DFT results

crystal	symmetry	system	method	result	expt.
Bi8Te9	R-3m, no. 166	+1% biaxial strain in the (0001) plane	PET-OMAD-S+D3(BJ) (machine-learned potential)	average volume per atom 31.8 Å³/atom	unstrained Bi8Te9 (R-3m): volume 34.02 Å³/atom (diffraction)
Mo6PtAl	P-4m2, no. 115	-	PBEsol	formation energy -0.18 eV per atom	-
Cs2LiSbI6	Fm-3m, no. 225	+1.5% biaxial strain in the (001) plane	PBEsol	average volume per atom 41.8 Å³/atom	-
CuBiO2	Immm	-0.75% biaxial strain in the (010) plane	PET-MAD-S 1.6 (machine-learned potential)	average volume per atom 16.1 Å³/atom	-